* SrTiO3 (strontium titanium trioxide) [R3m]: PBEsol (remark: doubtful) static dielectric constant κ 391; vs experiment: SrTiO3 (Pm-3m): static permittivity 310 (300 K, at 10-1000 GHz)
* YSc2InN4 [Pmm2], -1% biaxial strain in the (001) plane: rSCAN average volume per atom 12 A^3/atom
* Cu2WS2Se2, nanosheet, +1.6% in-plane biaxial strain: LDA (remark: doubtful) electron affinity 4.5 eV
* CrMnTe2 [P-3m1], constrained to the CrFeTe2 lattice: PBEsol (remark: doubtful) magnetization M 1.4 Bohr magnetons per atom
* alpha-nickel sulphide, biaxially strained by +3.6% in the (0001) plane: MACE-MPA-0 (machine-learned potential) total energy per atom referenced to zero strain 20.57 meV per atom, direction-averaged in-plane stress σip (positive for tension) 6.583 GPa
* In2PN [P-4m2]: PBE minimum optical phonon frequency ω_min at the Γ point (imaginary modes negative) 84.99 cm^-1
* CdTe (cadmium(II) telluride) [P63mc]: PBEsol calculated energy gap 0.7 eV; vs experiment: CdTe (F-43m): band gap 1.56 eV (bulk)
* SnSi5N8 [Pm]: PET-OMat-S+D3(BJ) (machine-learned potential) enthalpy of formation -0.9 eV per atom
* hcp cobalt metal: vdW-DF (remark: without LO-TO splitting) top zone-centre optical mode 197 cm^-1
* Li4Co3AlO8 [R-3m]: PBE+U magnetization M 0.0 Bohr magnetons per atom
* MoNbAg2Al4 [Pmm2], biaxially strained by -0.8% in the (100) plane: PBEsol mean density of states in a window of roughly ±0.2 eV centred on EF 0.603 states/eV per atom, total energy per atom referenced to zero strain 0.961 meV per atom, direction-averaged in-plane stress σip (positive for tension) -1.091 GPa
* In2SeS [P-6m2]: GW (G0W0 from PBE) calculated lowest direct bandgap 1.102 eV
* Ga5AlN6 [R3], +1% uniaxial strain along [0001]: LDA calculated energy gap 2.2 eV
* KNi2In9 [P6/mmm], +2% biaxial strain in the (11-20) plane: PBEsol (11-20) out-of-plane strain -1.545 %
* AlBNAs [P-6m2]: PBE+D3(BJ) volumetric mass density 3.229 g/cm3, average nearest-neighbor distance 1.879 angstrom, lattice parameter along the a axis 3.254 angstrom, unit-cell parameter c 7.106 angstrom, mean distance d_avg of the 3 nearest atoms from the As site 1.879 angstrom
* MgF2 [P63/mmc]: PBEsol calculated energy gap 5.6 eV; vs experiment: MgF2 (P42/mnm): band gap 12.2 eV
* rutile TiO2 [P42/mnm], +0.75% biaxial strain in the (001) plane: MACE-MPA-0+D3(BJ) (machine-learned potential) average volume per atom 11 A^3/atom; vs experiment: unstrained TiO2 (P42/mnm): volume 10.40 Å³/atom (diffraction)
* Cu3Au-type SnPt3: PBE average volume per atom 17 A^3/atom; vs experiment: volume 16.00 Å³/atom (diffraction)
* Sr2VSnS6 [P-3m1], at p = 3 GPa: PBEsol average volume per atom 21 A^3/atom
* EuNb2O6 [P4/mmm], +2% uniaxial strain along [001]: PBEsol lattice parameter along the a axis 3.896 angstrom, unit-cell parameter c 8.083 angstrom, volumetric mass density 5.870 g/cm3, average nearest-neighbor distance 2.050 angstrom, min. Nb–1NN distance 1.929 angstrom, longest Nb–neighbour distance in the first coordination sphere 2.112 angstrom
* FeAlF5 [Immm], +2.25% strain applied along the [010] axis: PET-OMat-S (machine-learned potential) total energy per atom referenced to zero strain 2.299 meV per atom, uniaxial stress (tension positive) 2.626 GPa
* 413 MAX phase Ti4AlN3, biaxially strained by -2% in the (0001) plane: PBEsol lattice parameter along the a axis 2.905 angstrom, unit-cell parameter c 23.51 angstrom, volumetric mass density 5.034 g/cm3, average nearest-neighbor distance 2.147 angstrom, min. Ti–1NN distance 2.032 angstrom, longest Ti–neighbour distance in the first coordination sphere 2.101 angstrom; vs experiment: unstrained Ti4AlN3 (hexagonal, P63/mmc): a = 2.991, c = 23.4 Å, density 4.76 g/cm³ (calculated from lattice parameters)
* TiHfC2 [P63mc]: PBE hole effective mass (harmonic mean over directions) 0.737 m0
* BAl3Sb4 [Pmm2], at 1.5 GPa: PBEsol mean density of states in a window of roughly ±0.2 eV centred on EF 0.283 states/eV per atom
* Hf2TaC3 [P-3m1]: MS2 mean density of states in a window of roughly ±0.2 eV centred on EF 0.220 states/eV per atom
* LaYO3 [P3m1]: PBEsol0 calculated lowest direct bandgap 6.689 eV
* Li3Ag [Fm-3m]: PBE+D3(BJ) average volume per atom 15 A^3/atom
* TaNb3WC5 [R3m]: PBEsol enthalpy of formation -0.5 eV per atom
* RbLaBi [I4/mmm]: MACE-MPA-0 (machine-learned potential) (remark: without LO-TO splitting) top zone-centre optical mode 102 cm^-1
* B2S2Te [I41md]: PBE volumetric mass density 4.151 g/cm3, average nearest-neighbor distance 2.008 angstrom, lattice parameter along the a axis 6.252 angstrom, unit-cell parameter c 8.735 angstrom, mean distance d_avg of the 4 nearest atoms from the B site 2.040 angstrom
* LiGaGe [P63mc], biaxially strained by +2% in the (0001) plane: AM05 total energy per atom referenced to zero strain 7.022 meV per atom, direction-averaged in-plane stress σip (positive for tension) 2.827 GPa
* Cd5ZnS5Se [P2], ε = +3% along [001], all other strain components zero: Stillinger-Weber (force field) total energy per atom referenced to zero strain 7.236 meV per atom, uniaxial stress (tension positive) 3.128 GPa